Computed values

| formula | symmetry | system | expt. | method | remark | result |
|---|---|---|---|---|---|---|
| lanthanum bismuth iron oxide (LaBiFe2O6) | R3 | - | - | r2SCAN meta-GGA | - | enthalpy of formation -2.06 eV atom⁻¹ |
| niobium molybdenum oxide (Nb2Mo2O11) | R-3m | on the lattice of V2Mo2O11 | - | HSEsol | - | computed band gap 3.50 eV |
| α-potassium hydrogen fluoride | - | +1.5% uniaxial strain along [110] | unstrained KHF2 (I4/mcm): refractive index 1.352 (at 589 nm, middle principal value) | DFT (PBEsol) | - | softest optical mode frequency at q = 0 (negative if unstable) 101.4 cm^-1; relative permittivity εr (electronic contribution, averaged over directions) 1.933; directionally averaged long-wavelength refractive index 1.390 |
| V2Ti2Si3Ge | Pmmm | - | - | r2SCAN meta-GGA | - | cell volume per atom 14.0 A^3/atom |
| Ge3C | P-4m2 | - | - | DFT (PBE) | - | cell volume per atom 17.6 A^3/atom |
| W3GeSi5 | Cm | - | - | DFT (PBE) | - | lattice parameter a 8.568 Å; lattice constant b 3.246 Å; length of lattice vector c 9.747 Å; ρ 10.12 g/cm3; mean nearest-neighbour distance 2.618 Å; β angle of the conventional unit cell 112.3 deg |
| titanium(III) nitride | - | - | - | PW91 | - | density of electronic states g(E) within roughly 0.2 eV on either side of the Fermi level 0.409 states/eV per atom; Fermi-surface average of vF 7.215 10⁵ m/s |
| w-boron nitride | P63mc | +1.5% biaxial strain in the (0001) plane | BN (hexagonal (h-BN), P63/mmc): smallest direct gap 6.45 eV (film, doped, 300 K, photocurrent excitation spectroscopy) | PBE0@PBE | - | computed lowest direct band-gap energy E_dir 10.44 eV |
| lanthanum bismuth aluminum oxide (LaBiAl2O6) | I-42m | -1.5% uniaxial strain along [001], other dimensions held | - | LAK | - | computed lowest direct band-gap energy E_dir 3.348 eV |
| hafnium titanium copper germanide (HfTiCu2Ge2) | Cmcm | - | - | DFT (PBEsol) | - | cell volume per atom 15.0 A^3/atom |
| scandium indium aluminum nitride (ScInAl2N4) | P2/m | - | - | PET-MAD-S 1.6 (machine-learned potential) | without LO-TO splitting | highest optical phonon frequency at Γ 709 cm^-1 |
| Sn4S2SeTe | Cmmm | - | - | DFT (PBEsol) | - | ρ 5.922 g/cm3; mean nearest-neighbour distance 2.935 Å; lattice parameter a 8.383 Å; lattice constant b 11.87 Å; length of lattice vector c 4.201 Å; mean Sn-site bond distance (CN = 6) 2.968 Å |
| CuAu-I ordered InGaAs2 | P-4m2 | - | - | r²SCAN+D4 | - | cell volume per atom 25.2 A^3/atom |
| PdFeAsCl | Pmm2 | on the lattice of FeNiAsCl | - | rev-vdW-DF2 | - | density of electronic states g(E) within roughly 0.2 eV on either side of the Fermi level 0.652 states/eV per atom; Fermi-surface average of vF 2.476 10⁵ m/s; spin polarization near EF -28.26 %; maximum local spin moment 2.705 Bohr magnetons |
| platinum lithium silicide (PtLiSi) | F-43m | +3% biaxial strain in the (001) plane, other dimensions held | - | AM05 | - | density of electronic states g(E) within roughly 0.2 eV on either side of the Fermi level 0.459 states/eV per atom; Fermi-surface average of vF 8.007 10⁵ m/s; E_strain 19.02 meV per atom; avg. in-plane stress (+ = tension) 6.231 GPa |
| K2Te | Fm-3m | - | - | r2SCAN meta-GGA | - | computed band gap 2.59 eV |